First-principles data

Experiment gives CoSi2 (Fm-3m) at ambient pressure a volume of 12.87 Å³/atom (diffraction). r²SCAN predicts that fluorite-type CoSi2 [Fm-3m] (at 5 GPa) has an atomic volume of 12 Å³/atom.

In experiments on MnPd (P4/mmm), the volume is 14.84 Å³/atom (diffraction). PW91 predicts that rhombohedral MnPd [R-3m] (remark: not the ground state) has an atomic volume of 15 Å³/atom.